Simulation summary

DFT-PBE run on Fe3Ni2 in Immm, No. 71, (001) surface, slab thickness = 6.6 Å finished: net moment = 1.96 μB per atom
DFT-PBE run on double perovskite Sr2CoReO6, (100) surface, slab thickness = 5.6 Å (remark: not the ground state) finished: net moment = 0.20 μB per atom
DFT-PBE run on cobalt in Fd-3m, No. 227, (001) surface, slab thickness = 7.6 Å finished: net moment = 1.80 μB per atom
DFT-PBE run on ThCr2Si2-type LaCo2P2 in I4/mmm, No. 139, (101) surface, slab thickness = 3.5 Å finished: net moment = 0.18 μB per atom
DFT-PBEsol run on PtVSi in P63/mmc, (10-10) surface, 7.3 Å film finished: net moment = 0.00 μB per atom
DFT-PBEsol run on cerium monotelluride, (001) thin film, approx. thickness 12 Å, N instead of the outermost Te finished: net moment = 0.53 μB per atom
DFT-r2SCAN run on RhCoAl2 in P4/mmm, No. 123 finished: net moment = 0.09 μB per atom
AM05 run on Bi2MnAlO6 in R3, No. 146 finished: net moment = 0.40 μB per atom
revPBE run on NbTiO4 in I-4m2, No. 119 finished: net moment = 0.12 μB per atom
DFT-PBE run on RbNiCl3 in P63/mmc finished: net moment = 0.40 μB per atom
DFT-PBEsol run on Hf2ZrVTiN5 in Imm2 finished: net moment = 0.10 μB per atom
DFT-PBEsol run on MnZnTe2 in R3m, No. 160, (11-20) surface, slab thickness = 4.3 Å (remark: not the ground state) finished: net moment = 1.25 μB per atom
DFT-PBE run on D022 vanadium trialuminide, (100) surface, slab thickness = 3.8 Å finished: net moment = 0.40 μB per atom
DFT-PBEsol run on L10 CoNi in P4/mmm, No. 123 finished: net moment = 1.15 μB per atom [experiment: CoNi (alloy, Fm-3m): saturation moment per atom 1.235 μB (magnetic induction)]
BLYP run on CrTe in Fm-3m finished: net moment = 2.00 μB per atom [experiment: CrTe (P63/mmc): saturation moment per atom 1.2 μB]
LDA (VWN) run on FeCu in P4/mmm, No. 123, (110) surface, slab thickness = 3.5 Å finished: net moment = 1.42 μB per atom
DFT-PBEsol run on Na2CeYSe4 in C2/m, No. 12, (010) surface, slab thickness = 4.2 Å finished: net moment = 0.12 μB per atom
PBE+U run on MnBi2Te4 in R-3m, No. 166, nanosheet, 1 layer thick finished: net moment = 0.71 μB per atom
DFT-PBEsol run on RhCoNiAl3 in Immm finished: net moment = 0.09 μB per atom
DFT-PBE run on CoMoS2Se2 in Cm, No. 8, nanosheet, 1 layer thick finished: net moment = 0.14 μB per atom
DFT-r2SCAN run on EuZn2P2 in P-3m1 finished: net moment = 1.40 μB per atom [experiment: saturation moment per atom 1.4 μB (trigonal anti-La2O3 (CaAl2Si2) type, single crystal, in a saturating field, magnetisation versus field)]
DFT-PBE run on chromium phosphide, (100) thin film, approx. thickness 8 Å, Sb instead of the outermost P finished: net moment = 0.12 μB per atom
DFT-PBEsol run on nickel, (0001) thin film, approx. thickness 12 Å, Co instead of the outermost Ni finished: net moment = 0.98 μB per atom
DFT (LDA) run on NiIBr in R3m, No. 160 finished: net moment = 0.64 μB per atom